Within SevenNet-0 (machine-learned potential), trigonal LaScO$_3$ (space group P3m1) is found to have a volume of 14.3 Å³ per atom. In the lab, LaScO3 (Pnma) shows a volume of 13.31 Å³/atom (diffraction). Within DFT-PBEsol, trigonal NbAlAs$_2$ (space group P3m1) (under 12 GPa) is found to have a volume of 17.5 Å³ per atom. Within DFT-PBEsol, SiGe5N8 (space group I-4) (+0.75% biaxial strain in the (001) plane) is found to have a volume of 11.2 Å³ per atom. orthorhombic Zn$_3$SeTe$_2$ (space group Cmc2$_1$) ((001)-plane biaxial strain: +3%) was studied in SevenNet-l3i5 (machine-learned potential), where its volume equals 28.7 Å³ per atom.